In experiments on O4SiZr (I41/amd), the volume is 10.99 Å³/atom (diffraction).
Q: What does PBE0 give for O4SiZr (I41/amd)?
A: The volume per atom is 10.9 Å³ per atom.

In the lab, CFeO3 (R-3c) shows a volume of 9.75 Å³/atom (diffraction).
Task: estimate the vdW-DF3-opt2 result for siderite (CFeO3) (R-3c).
Answer: volume per atom 9.5 Å³ per atom

Task: estimate the DFT-HSE06 result for BaMn2Sb2 (I4/mmm).
Answer: volume per atom 28.9 Å³ per atom

Task: estimate the LAK result for EuP2Zn2 (P-3m1).
Answer: volume per atom 20.5 Å³ per atom

As measured, BF4Na (Cmcm) has a volume of 12.11 Å³/atom (diffraction).
Task: estimate the BEEF-vdW result for orthorhombic BF4Na.
Answer: volume per atom 12.7 Å³ per atom

In the lab, Ag5S4Sb (Cmc21) shows a volume of 21.06 Å³/atom (diffraction).
Task: estimate the BEEF-vdW result for stephanite (Ag5S4Sb).
Answer: volume per atom 22.9 Å³ per atom

Experiment gives CaMgO6Si2 (C2/c) a volume of 10.93 Å³/atom (10 K, diffraction).
Task: estimate the vdW-DF-cx result for clinopyroxene CaMgO6Si2.
Answer: volume per atom 11.0 Å³ per atom

Q: What does optB86b-vdW give for L21 AlNbNi2?
A: The volume per atom is 13.2 Å³ per atom.